MACE-MPA-0 (machine-learned potential) gives AgRhO2 (#166) an atomic volume of 13 Å3/atom.
DFT-PBEsol predicts that L12 MgAg3 has an atomic volume of 17 Å3/atom. In the lab, it shows a volume of 17.34 Å³/atom (diffraction).